At the r2SCAN level, L12 Au3Pd [Pm-3m] shows an average electron speed at the Fermi level of 9.399 10⁵ m/s, an intraband plasma frequency ωp (isotropic average) of 7.302 eV and a mean ρ0 × λ over crystal directions of 9.889 10⁻¹⁶ Ω m².
According to rev-vdW-DF2, cubic ReO3 has an average electron speed at the Fermi level of 8.292 10⁵ m/s.
At the LDA level, TiAl [I41/amd] shows an average electron speed at the Fermi level of 2.888 10⁵ m/s.
According to vdW-DF2, RhAl3 [P-6m2] (remark: doubtful) has an average electron speed at the Fermi level of 5.169 10⁵ m/s.
According to PBE, hcp Re [P63/mmc] (+1.5% biaxial strain in the (10-10) plane) (remark: doubtful) has an average electron speed at the Fermi level of 4.935 10⁵ m/s.
According to LDA, SrPb [Cmcm] (remark: doubtful) has an average electron speed at the Fermi level of 4.327 10⁵ m/s.
According to r2SCAN, VSi3 [I4/mmm] (remark: doubtful) has an average electron speed at the Fermi level of 3.643 10⁵ m/s.
According to r2SCAN, Ag (-0.75% (001) biaxial strain) has an average electron speed at the Fermi level of 14.68 10⁵ m/s, an intraband plasma frequency ωp (isotropic average) of 9.352 eV, a bare in-plane plasma frequency ωp,ab of 9.351 eV, a Drude ħω_p (c-axis component) of 9.354 eV, a mean ρ0 × λ over crystal directions of 8.461 10⁻¹⁶ Ω m² and a (ρλ)_ab of 8.479 10⁻¹⁶ Ω m². In experiments on unstrained Ag (Fm-3m), the plasma energy is 9.1 eV (300 K, infrared Drude fit), the plasma energy is 9.01 eV (Drude fit by eye to infrared optical constants) and the plasma energy is 9.2 eV (optical constants).
According to WC, TiNbCu2 [P-6m2] (remark: doubtful) has an average electron speed at the Fermi level of 2.626 10⁵ m/s.
At the PBEsol level, D022 VAl3 shows an average electron speed at the Fermi level of 2.160 10⁵ m/s.
At the optB88-vdW level, α-Ta2C (remark: doubtful) shows an average electron speed at the Fermi level of 3.992 10⁵ m/s.
According to PBE, L12 Ni3Ge (uniaxial strain ∥ [111]: +0.8%) has an average electron speed at the Fermi level of 1.577 10⁵ m/s, a ΔE vs. the undeformed cell of 0.556 meV per atom and a σ (uniaxial, tension positive) of 2.069 GPa.
According to LDA, TaVSi [P3m1] (remark: doubtful) has an average electron speed at the Fermi level of 3.630 10⁵ m/s.
At the PBEsol level, Pt2CuAl [P4/mmm] (remark: doubtful) shows an average electron speed at the Fermi level of 5.721 10⁵ m/s.
According to r2SCAN, B2 WMo (remark: doubtful) has an average electron speed at the Fermi level of 6.033 10⁵ m/s.
According to r2SCAN, ε-TiH2 (remark: doubtful) has an average electron speed at the Fermi level of 2.570 10⁵ m/s.
According to PBEsol, RbIn [Fd-3m] has an average electron speed at the Fermi level of 4.201 10⁵ m/s, a G_VRH of 8.20 GPa, a Hill Young's modulus EH of 21.03 GPa, an elastic constant C11 of 30.33 GPa, an elastic constant C12 of 9.01 GPa and an elastic constant C44 of 6.87 GPa.
According to vdW-DF, B19 MoIr has an average electron speed at the Fermi level of 5.424 10⁵ m/s.
At the LDA level, TiTaAl2 [P4/mmm] (remark: doubtful) shows an average electron speed at the Fermi level of 3.927 10⁵ m/s.
At the AM05 level, TaTiMo [P3m1] (at the lattice parameters of TaWMo) (remark: doubtful) shows an average electron speed at the Fermi level of 3.188 10⁵ m/s.
According to PBEsol, CaPb3 [Pm-3m] (at the lattice parameters of LaPb3) (remark: doubtful) has an average electron speed at the Fermi level of 5.288 10⁵ m/s.
According to r2SCAN, WRe [Pm-3m] (remark: doubtful) has an average electron speed at the Fermi level of 6.445 10⁵ m/s.
At the PBEsol level, α-Zr [P63/mmc] (remark: doubtful) shows an average electron speed at the Fermi level of 2.937 10⁵ m/s.
According to PBE, B2 IrAl [Pm-3m] has an average electron speed at the Fermi level of 3.855 10⁵ m/s, a G_VRH of 89.72 GPa, a Hill Young's modulus EH of 238.2 GPa, an elastic constant C11 of 302.0 GPa, an elastic constant C12 of 194.2 GPa and an elastic constant C44 of 126.2 GPa.
According to LDA, YGa2 [P6/mmm] (-1.5% (11-20) biaxial strain) has an average electron speed at the Fermi level of 6.332 10⁵ m/s.
At the PBEsol level, AgAu [P3m1] (remark: doubtful) shows an average electron speed at the Fermi level of 12.83 10⁵ m/s.
At the PBEsol level, SrSi [Cmcm] (remark: doubtful) shows an average electron speed at the Fermi level of 3.560 10⁵ m/s.
According to rev-vdW-DF2, CsCl-type HfOs (remark: doubtful) has an average electron speed at the Fermi level of 6.808 10⁵ m/s.
According to LDA, ZrS [P4/nmm] ([100]–[001] shear strain: +6.75%) (remark: doubtful) has an average electron speed at the Fermi level of 5.059 10⁵ m/s.
According to PBEsol, LaPb3 [Pm-3m] (remark: doubtful) has an average electron speed at the Fermi level of 5.219 10⁵ m/s.
At the LAK level, omega-Ti (at 6 GPa) shows an average electron speed at the Fermi level of 2.123 10⁵ m/s.
According to PBEsol, L12 TiPd3 [Pm-3m] (on the lattice of TiZn3) has an average electron speed at the Fermi level of 2.578 10⁵ m/s, an intraband plasma frequency ωp (isotropic average) of 2.651 eV and a mean ρ0 × λ over crystal directions of 31.51 10⁻¹⁶ Ω m².